DFT results

| Compound | Space group | System | Functional | Remark | Result | observed |
|---|---|---|---|---|---|---|
| SrZnF4 | Cmcm | - | GGA-PBEsol | - | volume per atom 14.2 Å³ per atom | SrZnF4 (I41/a): volume 14.42 Å³/atom (diffraction) |
| Ba2BiTaO6 | C2/m | - | rev-vdW-DF2 | - | volume per atom 16.1 Å³ per atom | - |
| Cs2Ag2NiPdSe4 | Pmm2 | - | r2SCAN meta-GGA | - | E_form -0.43 eV per atom | - |
| CsRb2RhO4 | I-4m2 | - | GGA-PBEsol | - | volume per atom 20.1 Å³ per atom | - |
| Fe2IrRh3Pt3 | Cm | (010) biaxial strain, ε = +1.5% | GGA-PBEsol | not the ground state | magnetic moment per atom 0.71 μB/atom | - |
| B4NP2As | Pmm2 | - | vdW-DF-C09 | - | theoretical VBM–CBM gap 0.00 eV | - |
| Ru4Co2PtNi | Amm2 | - | HSE06 hybrid DFT | doubtful: the cell isn't fully relaxed | volume per atom 13.4 Å³ per atom | - |
| anatase titanium dioxide | I4_1/amd | - | Buckingham (force field) | - | volume per atom 11.3 Å³ per atom | volume 11.36 Å³/atom (diffraction) |
| C14H4Te12 | P2_1 | - | rev-vdW-DF2 | doubtful | electron effective mass 7.53 m_e | - |
| β-lutetium pyrosilicate | - | - | r2SCAN meta-GGA | - | electron effective mass 0.48 m_e | - |
| C34H16 | P2_1/c | (001) biaxial strain, ε = -1.5% | PBEsol+D3(BJ) | - | electron effective mass 1.33 m_e | - |
| bismuth selenide (Bi2Se3) | C2/m | at a pressure of 1 GPa | HSE06+D3 | - | first-shell Bi bond distance (max.) 3.053 angstrom; volumetric change -5.182 % | - |
| CdAlAsTe | R3m | - | MVS | - | theoretical VBM–CBM gap 1.68 eV | - |
| Y4Ga3Sn | Pmm2 | - | GGA-PBEsol | - | density of states N(E) averaged over approximately E_F ± 0.2 eV 0.771 states/eV per atom | - |
| K2NiH4 | I4/mmm | - | r2SCAN+rVV10 | - | theoretical min. direct gap 1.684 eV | - |
| Hg8Ag | I4/mmm | same cell size and shape as Au8Ag | r2SCAN meta-GGA | - | density of states N(E) averaged over approximately E_F ± 0.2 eV 0.295 states/eV per atom | - |